monoclinic CoGe4Ni2Ru in #6 | PET-OMat-S (machine-learned potential) | bulk modulus K: 150 GPa
wurtzite InN in P63mc, at 3 GPa | LDA | calculated bandgap energy: 0.00 eV [experimental value: InN (P63mc) at ambient pressure: band gap 0.7 eV (300 K, direct)]
trigonal C2SiTa3 in #164 | GGA-PBEsol (remark: doubtful: it includes the strain energy of another functional's geometry) | ΔEf: -0.52 eV atom⁻¹
trigonal AlAs3Ga2 in #156 | MACE-MPA-0 (machine-learned potential) (remark: without LO-TO splitting) | top zone-centre optical mode: 332 1/cm
corundum-type O3Ti2 | revPBE (remark: doubtful) | DOS within ~0.2 eV of EF: 0.404 states/eV per atom
A15 AuTi3, (001) biaxial strain, ε = +1.6% | EAM (force field) | strain energy per atom: 6.001 meV/atom | average in-plane stress (tensile positive): 3.163 GPa
C14 Co2Ta in #194, magnetic ordering: ferromagnetic | RPBE | DOS within ~0.4 eV of EF: 1.429 states/eV per atom | spin polarization near the Fermi level: -7.39 % | highest spin moment of any atom: 0.516 μ_B
hexagonal CW in #187 | r²SCAN | V/N: 10.4 Å^3/atom [experimental value: volume 10.38 Å³/atom (300 K, diffraction)]
InAl3P2As2 in Pmm2, at 1.5 GPa | PET-OMAD-S (machine-learned potential) | V/N: 22.3 Å^3/atom
trigonal ordered W0.75Mo0.25S0.5Se1.5 in #156, -2% uniaxial strain parallel to [1-100] | PBE+D3(BJ) | unit-cell parameter a: 3.202 Å | c-axis lattice parameter: 25.29 Å | crystallographic density Dx: 8.665 g/cm3 | mean nearest-neighbor separation: 2.478 Å | minimum first-shell coordination distance d_min of W: 2.404 Å | longest W bond length in the first coordination shell: 2.538 Å
Sc2BC2 in I4/mmm | revTPSS | V/N: 11.8 Å^3/atom
Bi2Te3, sheet | GGA-PBE | ionization potential (IP): 5.44 eV